Calculated properties

## Zr$_3$TeSe [I4mm]
r2SCAN meta-GGA results
volume per atom: 24.1 Å³ per atom

## BaCd$_3$Ge$_2$ [P6/mmm]
r2SCAN meta-GGA results
volume per atom: 25.5 Å³ per atom

## Cs3Bi2Br9 [P-3m1]
r²SCAN+rVV10 results
volume per atom: 37.8 Å³ per atom
lab value: volume = 38.79 Å³/atom (diffraction)

## BaHfTe$_4$ [C2/m]
r²SCAN+rVV10 results
volume per atom: 33.0 Å³ per atom